{"formula": "tetragonal CLa2MnZn", "sg": "P4/mmm, tetragonal", "xc": "r2SCAN", "net magnetic moment [μB/atom]": 0.00}
{"formula": "rhombohedral Li3Np3RuS8", "sg": "R-3m, rhombohedral", "xc": "r2SCAN", "nearest neighbours (Ru–S) [Å]": 2.47, "nearest neighbours (Li–S) [Å]": 2.67, "nearest neighbours (Np–S) [Å]": 2.74}
{"formula": "monoclinic Br6CsV2", "sg": "C2/m, monoclinic", "xc": "HSE06", "computed band gap [eV]": 1.14}
{"formula": "tetragonal BiIrNSr2", "sg": "P4/mmm, tetragonal", "xc": "r2SCAN+rVV10", "shear modulus [GPa]": 28.8, "Young's modulus [GPa]": 75.8, "Poisson ratio": 0.32, "density [g/cm³]": 8.00, "hydrostatic bulk modulus [GPa]": 55.3, "universal anisotropy index": 6.0}
{"formula": "monoclinic Al2Ge2La3", "sg": "C2/m, monoclinic", "xc": "r2SCAN", "unscreened plasma energy of free electrons [eV]": 2.56, "least unscreened plasma energy over polarisations [eV]": 2.43, "lowest plasmon [eV]": 13.19, "sunlight absorbed by an opaque piece [%]": 50, "daylight through a 10 nm film [%]": 25, "width of hyperbolic range [eV]": 0.00}
{"formula": "orthorhombic F11Ni6O", "sg": "Amm2, orthorhombic", "xc": "r2SCAN+U", "energy above hull [meV/atom]": 34, "density [g/cm³]": 4.81}
{"formula": "MgSc2I6", "sg": "C2/m", "xc": "r2SCAN+rVV10", "volume [Å³/atom]": 33.7}
{"formula": "hexagonal NiP3Sr2Zn2", "sg": "P63/mmc, hexagonal", "xc": "r2SCAN", "spin polarisation of current [%]": -10}
{"formula": "monoclinic Cu2P7", "sg": "C2/m, monoclinic", "xc": "r2SCAN", "bulk modulus [GPa]": 78}
{"formula": "hexagonal BiC2GeSc4", "sg": "P-6m2, hexagonal", "xc": "r2SCAN", "plasma frequency [eV]": 4.59, "rms Fermi velocity [×10⁵ m/s]": 6.48, "resistivity times mean free path [×10⁻¹⁶ Ω m²]": 19.2, "lowest plasma frequency [eV]": 1.17, "highest plasma frequency [eV]": 5.56, "resistivity times mean free path along best axis [×10⁻¹⁶ Ω m²]": 13.4}
{"formula": "monoclinic Ag2CaCl8Pu", "sg": "P2/m, monoclinic", "xc": "r2SCAN+U", "mean Bader basin volume (Ag) [Å³]": 19.7, "mean Bader basin volume (Ca) [Å³]": 13.4, "mean Bader basin volume (Pu) [Å³]": 18.5, "mean Bader basin volume (Cl) [Å³]": 31.6}
{"formula": "CsUTeO6", "sg": "Imma", "xc": "HSE06", "computed band gap [eV]": 2.86}
{"formula": "Mo5MnRh6", "sg": "Cmmm", "xc": "r2SCAN", "states at the Fermi level [per eV per atom]": 0.55}
{"formula": "cubic C6CrCs2FeN6", "sg": "Fm-3m, cubic", "xc": "r2SCAN", "computed band gap [eV]": 0.38}
{"formula": "tetragonal Al2Cu9Nd", "sg": "I41/amd, tetragonal", "xc": "r2SCAN", "unscreened plasma energy of free electrons [eV]": 4.34, "lowest plasmon [eV]": 12.68, "plasmonic quality −ε1/ε2 at 633 nm": 1.3, "sunlight absorbed by an opaque piece [%]": 25, "daylight through a 10 nm film [%]": 37, "width of hyperbolic range [eV]": 0.00}
{"formula": "hexagonal Cl3CoCs", "sg": "P63/mmc, hexagonal", "xc": "r2SCAN+U+rVV10", "largest spin moment within a sphere [μB]": 2.66, "best other order less best altermagnet [meV per magnetic atom]": -0.3, "measured": "ordered moment = 3.11 μB (for Co, extrapolated to 0 K, by neutron diffraction, on a single crystal)"}
{"formula": "rhombohedral CHf2Sn", "sg": "R-3m, rhombohedral", "xc": "r2SCAN", "mean interband ε2 from 800 to 2500 nm": 25}
{"formula": "Li5GaGe2O8", "sg": "P21", "xc": "r2SCAN", "mean electron effective mass [m_e]": 0.48}
{"formula": "monoclinic CH4NaO7P2Sm", "sg": "P21/c, monoclinic", "xc": "r2SCAN+rVV10 shifted to the HSE06 gap", "refractive index at 589 nm (at 41° from a)": 1.67, "refractive index at 589 nm (along b)": 1.69, "refractive index at 589 nm (at 42° from c)": 1.70}
{"formula": "HgH2SeBr2", "sg": "Cmc21", "xc": "r2SCAN+rVV10 shifted to the HSE06 gap", "refractive index at 589 nm (along a)": 2.22, "refractive index at 589 nm (along b)": 2.20, "refractive index at 589 nm (along c)": 2.36}
{"formula": "orthorhombic B3CoHf", "sg": "Cmcm, orthorhombic", "xc": "r2SCAN", "elastic constant (C11) [GPa]": 470, "elastic constant (C12) [GPa]": 147, "elastic constant (C13) [GPa]": 128, "elastic constant (C22) [GPa]": 604, "elastic constant (C23) [GPa]": 111, "elastic constant (C33) [GPa]": 575}
{"formula": "monoclinic AgBO2", "sg": "C2/c, monoclinic", "xc": "r2SCAN+rVV10 shifted to the HSE06 gap", "refractive index at 589 nm (nearly perpendicular to the bc plane)": 1.88, "refractive index at 589 nm (along b)": 1.90, "refractive index at 589 nm (at 8° from c)": 1.93}
{"formula": "BaNdNpO6", "sg": "P-31c", "xc": "r2SCAN", "volume [Å³/atom]": 18.3}
{"formula": "Cs2PdICl3", "sg": "Amm2", "xc": "r2SCAN+rVV10", "mean electron effective mass [m_e]": 1.10}
{"formula": "orthorhombic FePaSi", "sg": "Cmcm, orthorhombic", "xc": "r2SCAN", "states at the Fermi level per eV per atom of its element (Pa 6d)": 0.24, "states at the Fermi level per eV per atom of its element (Pa 5f)": 0.77, "states at the Fermi level per eV per atom of its element (Fe 3d)": 0.59, "states at the Fermi level per eV per atom of its element (Si 3p)": 0.27}
{"formula": "VBAsO", "sg": "P4/nmm", "xc": "r2SCAN", "formation energy [eV/atom]": -0.57}
{"formula": "C14H18Ag2Br4N2", "sg": "P21/c", "xc": "r2SCAN+rVV10", "elastic constant (C44) [GPa]": 8.1, "elastic constant (C55) [GPa]": 4.6, "elastic constant (C66) [GPa]": 5.3, "elastic constant (C15) [GPa]": 1.8, "elastic constant (C25) [GPa]": 1.8, "elastic constant (C35) [GPa]": 1.9}
{"formula": "rhombohedral AgCl6InRb2", "sg": "R-3, rhombohedral", "xc": "HSE06", "computed least direct gap [eV]": 2.61, "computed band gap with spin-orbit coupling [eV]": 2.58}
{"formula": "tetragonal Ir2LaSc2", "sg": "I4/mmm, tetragonal", "xc": "r2SCAN", "quadrupole coupling size (Sc) [MHz]": 6.67, "highest NQR line (Sc) [MHz]": 1.43}
{"formula": "tetragonal Al2NbZr", "sg": "P4/mmm, tetragonal", "xc": "r2SCAN", "permittivity at 633 nm (ε1)": -2.8, "permittivity at 633 nm (ε2)": 13}
{"formula": "tetragonal Ni2PtRu", "sg": "P4/mmm, tetragonal", "xc": "r2SCAN", "reflectance (450 nm) [%]": 74, "reflectance (550 nm) [%]": 75, "reflectance (633 nm) [%]": 78, "reflectance (650 nm) [%]": 78}
{"formula": "rhombohedral CNZr2", "sg": "R-3m, rhombohedral", "xc": "r2SCAN", "resistivity times mean free path along worst axis [×10⁻¹⁶ Ω m²]": 11.0}